DFT results

Q: What does r²SCAN give for BaCu2HfS4 [I222, #23] (-2.4% [100] uniaxial strain)?
A: The theoretical band gap is 1.64 eV.

Task: estimate the TASK result for ordered SnS0.5Te0.5 [C2/m, #12] (in the Ge2STe lattice).
Answer: theoretical band gap 0.00 eV

Q: What does DD-r2SCANH give for CsCd2GaSe4 [I-42m]?
A: The theoretical band gap is 1.37 eV.

Q: What does HSE06 give for ordered InP0.4As0.6 [I-4m2, #119] (in the In5P2Sb3 lattice)?
A: The theoretical band gap is 0.00 eV.
As measured, InP0.4As0.6 (alloy, F-43m) has a band gap of 0.79 eV (film, 77 K, photoluminescence).

Q: What does LDA give for LiO [C2/m, #12] (uniaxially strained by -3.6% along [010], zero transverse strain)?
A: The theoretical band gap is 2.76 eV.
Experimentally, unstrained LiO (P63/mmc) has an optical gap of 3.0 eV (powder, 295 K, UV/Vis diffuse reflectance).

Task: estimate the GGA-PBEsol result for LuCo2Ge2 [I4/mmm].
Answer: theoretical band gap 0.00 eV

Q: What does DD-PBE0 give for cubic BaF2 [Fm-3m, #225] (biaxially strained by -1.6% in the (110) plane)?
A: The theoretical band gap is 11.40 eV.
Experimentally, unstrained BaF2 (Fm-3m) has a band gap of 10.6 eV (probably a direct gap, at 298 K, by two-photon absorption).

Task: estimate the r²SCAN result for MgHg2Zn3Se6 [P3m1, #156].
Answer: theoretical band gap 0.65 eV